MgScTiCSn (space group Pmmm), under uniaxial strain of +2.25% in the [010] direction, other dimensions fixed by HSE03 (remark: without LO-TO splitting) => highest Γ-point phonon frequency 583 1/cm
ordered Mg0.25Zn0.75O (space group P-43m), under an applied pressure of 6 GPa by PBEsol+D3(BJ) => calculated minimum direct band gap 1.343 eV; vs measured: Mg0.25Zn0.75O (alloy, wurtzite, P63mc): band gap = 3.8 eV (film, 300 K, optical absorption)
Ta2W2Mo (space group I4mm) by DFT (r2SCAN) => ρλ figure of merit for c-axis transport 11.61 10⁻¹⁶ Ω m²
L12 Pt3Zr, +1.5% biaxial strain parallel to (001), zero out-of-plane strain by DFT (r2SCAN) => ⟨d_NN⟩ 2.865 Å, d_min(Pt–first shell) 2.865 Å, longest Pt bond length in the first coordination shell 2.887 Å
Zn2Mg6N (space group P4/mmm) by SG4 => volume 17.2 A^3/atom
Ga2PdRu (space group Fm-3m) by SCAN+rVV10 => density of states within about 0.2 eV of the Fermi energy 0.405 states/eV per atom, mean Fermi speed 4.826 10⁵ m/s
AlB3Sb2As2 (space group Cm) by PET-OMat-S (machine-learned potential) => volume 18.5 A^3/atom
GaAl3CdZnO8 (space group P-1) by DFT-PBEsol => m_e* 0.29 m_0
MgYCu2 (space group Fm-3m) by hybrid DFT (HSE06) => formation energy -0.20 eV per atom
Hf2SeS (space group Imma) by PET-OMat-S (machine-learned potential) (remark: without LO-TO splitting) => highest Γ-point phonon frequency 295 1/cm
zircon-type scandium orthovanadate by vdW-DF2 => lowest zone-center optical phonon frequency (negative if imaginary) 101.7 1/cm
Ga3InP2Sb2 (space group Pm), -3% uniaxial deformation along [100] by hybrid DFT (HSE06) => lowest zone-center optical phonon frequency (negative if imaginary) 19.49 1/cm
K3Fr2Cl5 (space group C2/m) by PET-MAD-S 1.6 (machine-learned potential) => modulus of rigidity (Hill average) 6.44 GPa, polycrystalline Young's modulus (Hill) 16.87 GPa, Poisson's ratio ν_H in the Hill approximation 0.309, v_L (polycrystal) 2.673 km s⁻¹, transverse sound velocity v_t of the polycrystalline aggregate 1.405 km s⁻¹, elastic-constant Debye temperature T_D 139.5 K
Sn4NiPd (space group P4/mmm) by hybrid DFT (HSE06) => C33 139.0 GPa, C44 25.12 GPa, Poisson's ratio ν_H in the Hill approximation 0.350, v_L (polycrystal) 4.015 km s⁻¹, transverse sound velocity v_t of the polycrystalline aggregate 1.926 km s⁻¹, elastic-constant Debye temperature T_D 232.8 K
TlSb2O4Br (space group P4/mmm) by DFT-PBEsol => volume 16.0 A^3/atom
Y2In3SbTe6 (space group Cm) by DFT-PBEsol => transverse sound velocity v_t of the polycrystalline aggregate 1.659 km s⁻¹, elastic-constant Debye temperature T_D 172.7 K